{"compound": "MgZnPI", "space_group": "P3m1, No. 156", "system": "at 4 GPa", "method": "GGA-PBE", "volume [Å³/atom]": 26.1}
{"compound": "LaCrO3", "space_group": "R-3c", "system": "+1.5% uniaxial strain along [0001], other dimensions held", "method": "GGA-PBEsol", "largest spin moment on one atom [μB]": 2.546, "energy relative to the unstrained cell [meV/atom]": 2.140, "uniaxial stress, positive in tension [GPa]": 4.394, "measured": "unstrained LaCrO3 (Pnma): ordered moment = 2.49 μB (powder, for Cr, neutron diffraction)"}
{"compound": "tetragonal lead titanate", "method": "GGA-PBE", "volume [Å³/atom]": 14.1, "measured": "volume = 12.68 Å³/atom (298 K, diffraction)"}
{"compound": "In6GaTe6Se", "space_group": "R3m, No. 160", "method": "PET-MAD-S 1.6 (machine-learned potential)", "lowest optical phonon at the zone centre (negative if imaginary) [cm⁻¹]": 22.51}
{"compound": "TiRu2IrO8", "space_group": "P2/m, No. 10", "system": "+1.6% uniaxial strain along [100]", "method": "r²SCAN+rVV10", "density of states within about 0.4 eV of the Fermi level [states/eV per atom]": 0.544}
{"compound": "Fe2Ni", "space_group": "I4/mmm", "system": "started as Fmmm", "method": "MACE-MPA-0 (machine-learned potential)", "energy of formation [eV/atom]": 0.00}
{"compound": "Ga2PAs", "space_group": "P3m1, No. 156", "method": "GGA-PBEsol", "remark": "without LO-TO splitting", "top optical phonon [cm-1]": 350}
{"compound": "RuRhCo2", "space_group": "P3m1, No. 156", "method": "revTPSS", "net moment [μB/atom]": 0.81}